MACE-MPA-0 (machine-learned potential) run on NbTaSi (space group Ima2) finished: compression modulus = 244 GPa
PBEsol+SOC run on Cu2O (space group Pn-3m) (remark: without LO-TO splitting) finished: highest phonon wavenumber at q = 0 (without LO–TO splitting) = 651 cm-1 [expt.: highest zone-centre phonon = 605 cm⁻¹ (cuprite, single crystal, infrared reflectance with Kramers-Kronig transformation)]